Computed values

Crystal  Space group  Case  lab value  Theory  Result
Hf₆CN₅  P-3m1  N-site S (SN) (site 1 of 3), 1/15 substitution  -  PBE  lattice parameter a 3.251 Å; unit-cell edge length c 15.90 Å; average distance from the dopant site to its 6 nearest neighbors 2.499 Å; change in average atomic volume 2.638 %
CuCrS₂  R3m  Cr-site Al (AlCr), 1/7 substitution  -  r2SCAN  lattice parameter a 3.521 Å; unit-cell edge length c 18.28 Å; average distance from the dopant site to its 7 nearest neighbors 2.482 Å; change in average atomic volume 0.177 %
GeSi9  R3m  P substituting for Si (site 4 of 9), 1 in 27  -  PBE  lattice parameter a 3.876 Å; unit-cell edge length c 47.39 Å; average distance from the dopant site to its 4 nearest neighbors 2.356 Å; change in average atomic volume -0.854 %
Ti₂HfCN₂  I4/mmm  N-site Se (SeN), 1/10 substitution  -  PBEsol  lattice parameter a 3.145 Å; unit-cell edge length c 13.17 Å; average distance from the dopant site to its 6 nearest neighbors 2.461 Å; change in average atomic volume 4.914 %
orthorhombic BaCl₂  -  -  a = 7.865, b = 4.731, c = 9.421 Å (quoted from Brackett et al., on the paper's own axes), density 3.856 g/cm³ (297 K)  r2SCAN  lattice parameter a 7.895 Å; cell length b 4.745 Å; unit-cell edge length c 9.464 Å; theoretical density 3.901 g cm⁻³; nearest-neighbor distance averaged over all atoms 3.126 Å; shortest interatomic distance 3.074 Å
Pd₅Ni  P-3m1  Pd-site Au (AuPd) (site 1 of 3), 1/20 substitution  -  PBE  lattice parameter a 2.774 Å; unit-cell edge length c 13.36 Å; average distance from the dopant site to its 12 nearest neighbors 2.805 Å; change in average atomic volume 0.714 %
tetragonal scheelite BiVO₄  -  Bi-site Pb (Pb_Bi), 1/4 substitution  -  PBEsol  lattice parameter a 5.111 Å; unit-cell edge length c 11.57 Å; average distance from the dopant site to its 8 nearest neighbors 2.466 Å; change in average atomic volume -0.030 %
CoCrS₂Br₂  Pmm2  -  -  rev-vdW-DF2  lattice parameter a 3.448 Å; cell length b 4.570 Å; unit-cell edge length c 7.922 Å; theoretical density 4.455 g cm⁻³; nearest-neighbor distance averaged over all atoms 2.347 Å; average interlayer distance d 7.922 Å